CsClF6 (R-3), +0.8% biaxial strain in the (0001) plane by HSE -> theoretical minimum direct band gap 4.596 eV
orthorhombic YSeF (Pnma, orthorhombic) by PET-MAD-S 1.6 (machine-learned potential) -> volume per atom 21.9 Å3/atom; vs experiment: volume 21.28 Å³/atom (diffraction)
monoclinic SnSi2Ge2 (Cm, monoclinic), external pressure of 1 GPa by HSE -> volume per atom 23.5 Å3/atom
orthorhombic Ti5Ru (Cmmm, orthorhombic), +2% [100] uniaxial strain by GGA-PBEsol -> near-Fermi-level density of states (DOS, window half-width ≈ 0.2 eV) 1.281 states/eV per atom, energy relative to the unstrained structure 3.448 meV per atom, applied uniaxial stress (σ > 0 for tension) 3.470 GPa